| Compound | Symmetry | Case | Method | Remark | Result | observed |
|---|---|---|---|---|---|---|
| Bi4Si3O12 | I-43d | H substituting for O, 1 in 24 | r2SCAN meta-GGA | - | calculated widest gap in the density of states around E_F 2.657 eV; calculated occupied-unoccupied gap 1.136 eV | undoped Bi4Si3O12 (I-43d): optical gap = 4.35 eV (single crystal, transmission cut-off wavelength) |
| Ti2Ni | Cmcm | (010) surface, 8.6 Å film | HSE06 hybrid DFT | - | near-Fermi-level density of states (DOS, window half-width ≈ 0.2 eV) 0.821 states/eV per atom | - |
| In6GaAs3Sb4 | P1, no. 1 | P(As) defect (next to 1 Ga and 3 In), on 1 of 6 sublattice sites | vdW-DF3-opt2 | doubtful: it includes the strain energy of another functional's geometry | energy of substitution 0.13 eV | - |
| stannite Cu2HgSiTe4 | I-42m, no. 121 | Pd(Si) defect, on 1 of 4 sublattice sites | r2SCAN meta-GGA | - | energy of substitution 0.49 eV | - |